DFT results

Calculations on triclinic K5Na(IO3)6 in P1 with r2SCAN yield a STH level depth of 2.03 eV and a hole self-trapping energy of 0.47 eV.
Calculations on triclinic NaBaScGe2O7 in P-1 with r2SCAN yield a formation enthalpy of -2.6 eV atom⁻¹.
With PBEsol, we obtain for threefold F in HfO2, 4 nm on 1.205 nm of SiO2 with a dipole of +0.4 V an EOT of 2.11 nm.
Calculations on tetragonal LaCoGe3 in I4mm with r2SCAN yield a D_calc of 7.43 g cm⁻³, an energy relative to competing phases of -45 meV atom⁻¹, a crystal binding energy relative to isolated atoms of 4.63 eV atom⁻¹ and a D(EF) of 0.35 per eV per atom.
With PET-MAD, on structures that it relaxed and DFT didn't, we obtain for orthorhombic ordered Hf0.5Zr0.5Ge(120) in Pmn21 (remark: on (120), nearest to Hf) a dissociative adsorption barrier of gas-phase H2 (MLIP, on MLIP-relaxed structures) of 0.22 eV, a H2 dissociation barrier from the adsorbed state, with energies and relaxed structures from a machine-learned interatomic potential of 0.64 eV, an ETS for H2 dissociation (relaxed and evaluated with an ML potential) of 0.22 eV and an E_ads(dissociated H2, adjacent fragments, MLIP//MLIP) of -0.15 eV.
Calculations on tetragonal Rb3BN2 in I4/mmm with r2SCAN+rVV10 yield a D_calc of 3.71 g cm⁻³, an energy relative to competing phases of 53 meV atom⁻¹ and a crystal binding energy relative to isolated atoms of 3.57 eV atom⁻¹.
When Ag3PS4 (Pmn21) is measured, the band gap is 2.43 eV (powder, diffuse reflectance). Calculations on Ag3PS4 in Pmn21 with HSE06 yield a calculated energy gap of 2.2 eV.
In the lab, AlSb (F-43m) shows a smallest direct gap of 2.39 eV (zincblende, at zone centre, extrapolated to 0 K) and a density of 4.28 g/cm³. Calculations on zincblende AlSb with HSE06+D3 yield a calculated Eg (direct) of 2.61 eV, a D_calc of 4.38 g cm⁻³ and an energy relative to competing phases of -179 meV atom⁻¹.
With PBEsol, we obtain for SiO2: α-quartz with 2 N, 1 P and 1 H added, and 1 O and 1 Si removed, in charge state +1, structure 04a622 a ΔE vs. initial structure of -1.84 eV.
With r2SCAN, we obtain for hexagonal Re47Sn in P-62m a D_calc of 20.74 g cm⁻³, an energy relative to competing phases of 29 meV atom⁻¹ and a D(EF) of 0.78 per eV per atom.
Calculations on monoclinic Sb3O4Cl in P2/c with r2SCAN yield a hole self-trapping energy of 0.47 eV and a STH level depth of 1.31 eV.
With r2SCAN, we obtain for HfZrO2 in P-6 a calculated energy gap of 0.0 eV.